PBEsol predicts that Nb2O2F3 (space group C2/c) (+3% biaxial strain in the (001) plane, other dimensions held) has a mean NN distance of 2.037 Å, a shortest F–X distance (X in the first shell) of 2.087 Å and a d_max from F to its first coordination shell of 2.138 Å.

HSE06 predicts that AgO4I (space group I-42m, tetragonal) has a computed band gap Eg of 1.67 eV. In the lab, AgO4I (I41/a) shows an optical gap of 1.69 eV (powder, direct, UV-vis diffuse reflectance).

HSE06+D3(BJ) gives high quartz (silica) (biaxially strained by -0.8% in the (0001) plane) a computed band gap Eg of 7.50 eV. In the lab, unstrained SiO2 (phase not stated) shows a band gap of 8.95 eV.

HSE06@PBE gives Mg4CaBaP4 (space group P2/m, monoclinic) a computed minimum vertical band gap of 2.013 eV.

PET-MAD-S 1.6 (machine-learned potential) predicts that La2Au2GePb (space group P3m1, trigonal) (remark: without LO-TO splitting) has a highest optical phonon frequency at Γ of 142 1/cm.

PBE predicts that a 2D sheet of TiS2 (titanium disulfide) has a lattice parameter along the a axis of 3.412 Å, a mean NN distance of 2.429 Å and a distance between the outermost atomic planes of 2.842 Å.

PBE0@PBE predicts that c-boron nitride has a computed band gap Eg of 6.49 eV. In experiments on it, the band gap is 6.4 eV (cubic).

r2SCAN gives NiCoGeSi (space group P21, monoclinic) (biaxially strained by -3% in the (010) plane) a D(E) averaged from about 0.2 eV below to about 0.2 eV above EF of 0.434 states/eV per atom.

PBEsol gives gamma-lithium beryllium silicate a directionally averaged hole effective mass (harmonic mean) of 2.132 m0.

rVV10 predicts that MoVP2 (space group Imm2) has a D(E) averaged from about 0.2 eV below to about 0.2 eV above EF of 0.561 states/eV per atom and a mean Fermi speed of 3.473 10⁵ m/s.

PBEsol gives SbNbO4 (space group P-1, triclinic) (remark: doubtful: it relaxed to a cell whose proportions differ from the given one's by over 8%) a computed minimum vertical band gap of 2.092 eV. Measurements on SbNbO4 (Pna21) find a band gap of 3.1 eV (powder).

PBEsol predicts that Ni5Co2 (space group Immm, orthorhombic) (+1% strain applied along the [100] axis) has a d_max from Ni to its first coordination shell of 2.465 Å and a mean transverse strain ε_trans of -0.291 %.

PET-MAD-S 1.6 (machine-learned potential) predicts that NbMoN2 (space group P4/mmm, tetragonal) has a lowest Γ-point phonon frequency excluding acoustic modes (imaginary reported as negative) of -375.1 1/cm.

r2SCAN+rVV10 predicts that 4H-zinc sulfide (remark: doubtful: it includes the strain energy of another functional's geometry) has a formation enthalpy of -1.01 eV atom⁻¹. As measured, ZnS (phase not stated) has a formation enthalpy of -205.98 kJ/mol, or -1.0674 eV/atom (298.15 K).

r2SCAN gives PbCd5S3Se3 (space group Cm) an atomic volume of 28.5 Å^3/atom.

PBE gives In3Zn6Co2K (space group P6/mmm, hexagonal) a highest spin magnetic moment among all atomic sites of 0.440 μB.

PBEsol gives wurtzite InN (space group P63mc) (+0.5% biaxial strain in the (11-20) plane) (remark: without LO-TO splitting) a highest optical phonon frequency at Γ of 557 1/cm. Experiment gives InN (F-43m) a highest zone-centre phonon of 457 cm⁻¹ (film, Raman scattering).

PET-OMat-S (machine-learned potential) predicts that antifluorite magnesium silicide has an arithmetic mean of the Voigt and Reuss shear moduli of 45.83 GPa, a VRH Young's modulus of 110.0 GPa, a single-crystal elastic constant C11 of 126.9 GPa, a single-crystal elastic constant C12 of 28.28 GPa, a single-crystal elastic constant C44 of 43.64 GPa and a νH of 0.200. In the lab, it shows a shear modulus of 47.6 GPa (single crystal, isotropic average of measured single-crystal elastic constants), a Young's modulus of 120 GPa (antifluorite), a C11 of 121 GPa (300 K), a C12 of 22 GPa (single crystal, 298 K, adiabatic), a C44 of 46.4 GPa and a Poisson's ratio of 0.18.

PBE gives SnNi2Nd6 (space group Immm, orthorhombic) an atomic volume of 28.1 Å^3/atom.

PBEsol predicts that FeW (space group Cmmm, orthorhombic) (biaxially strained by -3.6% in the (001) plane) has a net magnetic moment μ of 0.00 Bohr magnetons per atom.

PBE predicts that Sc2GeSi (space group Amm2) (+0.5% biaxial strain in the (001) plane) has an atomic volume of 18.8 Å^3/atom.

PBE gives NiPtFeMn (space group Pmmm, orthorhombic) a net magnetic moment μ of 1.81 Bohr magnetons per atom.

PET-OMat-S (machine-learned potential) predicts that Zn2SnGeO6 (space group R3) (-1.2% biaxial strain in the (0001) plane) has an atomic volume of 11.0 Å^3/atom.

SevenNet-0 (machine-learned potential) gives Sr6CN2Te (space group P4/mmm, tetragonal) a lowest Γ-point phonon frequency excluding acoustic modes (imaginary reported as negative) of -169.1 1/cm.

PET-OMAD-S (machine-learned potential) gives Al2TiTa (space group I4/mmm, tetragonal) an atomic volume of 16.0 Å^3/atom.

PBEsol predicts that InAuAgPd3 (space group P3m1, trigonal) has a ρ_calc of 12.68 g/cm³, a mean NN distance of 2.736 Å, a lattice parameter along the a axis of 4.500 Å, a cell parameter along the c axis of 5.518 Å and an average distance from the Au site to its 14 nearest neighbors of 2.937 Å.

PBE gives BiGaTlI (space group P63mc, hexagonal) (remark: doubtful) a D(E) averaged from about 0.2 eV below to about 0.2 eV above EF of 0.189 states/eV per atom.

r2SCAN predicts that Ta3NbP4 (space group P3m1) has a formation enthalpy of -0.18 eV atom⁻¹.

r2SCAN+rVV10 gives MoWS2Te2 (space group P-6m2, hexagonal) (biaxially strained by +1.6% in the (10-10) plane) a computed band gap Eg of 0.00 eV.

r2SCAN predicts that ZrHfPbBaO6 (space group Pmmm, orthorhombic) (+1% strain applied along the [010] axis) has a lattice parameter along the a axis of 4.163 Å, a unit-cell edge length b of 5.953 Å, a cell parameter along the c axis of 5.873 Å, a ρ_calc of 8.103 g/cm³, a mean NN distance of 2.253 Å and a shortest Pb–X distance (X in the first shell) of 2.937 Å.

PBEsol gives InB4Sb5 (space group Cm) a ρ_calc of 6.264 g/cm³, a mean NN distance of 2.321 Å, a lattice parameter along the a axis of 12.81 Å, a unit-cell edge length b of 3.774 Å, a cell parameter along the c axis of 9.576 Å and a β angle of the conventional unit cell of 118.6 °.

PBEsol gives CsI (space group Fm-3m) (+3% biaxial strain in the (111) plane) a strain energy of 2.898 meV per atom and an average in-plane stress (σxx + σyy)/2 (tensile > 0) of 0.277 GPa.